Simulation summary

| formula | symmetry | theory | cell volume per atom [Å³/atom] | experimental value |
|---|---|---|---|---|
| Ti$_2$CSb | P6$_3$/mmc | PET-MAD-S 1.6 (machine-learned potential) | 14.9 | - |
| Sc2Pt10SiGe | I4/mmm | PET-OMat-S (machine-learned potential) | 16.2 | - |
| δ-titanium(II) hydride | Fm$\bar{3}$m | SevenNet-0 (machine-learned potential) | 7.2 | volume = 7.42 Å³/atom (diffraction) |
| LaAuInGa2 | Imm2 | N12 | 21.6 | - |
| ZnNi$_2$Sc | P4/mmm | MACE-MPA-0 (machine-learned potential) | 13.9 | - |
| Sr2CaGa2P4 | P1 | MACE-MPA-0+D3(BJ) (machine-learned potential) | 23.4 | - |
| Cd$_4$OSe$_3$ | Pmn2$_1$ | HSE06 | 25.3 | - |
| fluorite protactinium(IV) oxide | - | r2SCAN | 13.4 | volume = 14.00 Å³/atom (diffraction) |